First-principles data

revPBE gives tetragonal perovskite lead titanate (-1.5% uniaxial strain along [110]) a theoretical E_gap of 2.10 eV.
rSCAN predicts that aluminum vanadate (space group Cmmm) (on the lattice of GaVO4) has a theoretical E_gap of 0.52 eV.
GW (G₀W₀@PBE) predicts that rock-salt magnesium telluride (at 3 GPa) has a theoretical E_gap of 1.28 eV. Measurements on MgTe (F-43m) at ambient pressure find a band gap of 3.6 eV.
HSE06@PBE gives GeSi5N8 (space group R-3m) (at 3 GPa) a theoretical E_gap of 3.69 eV.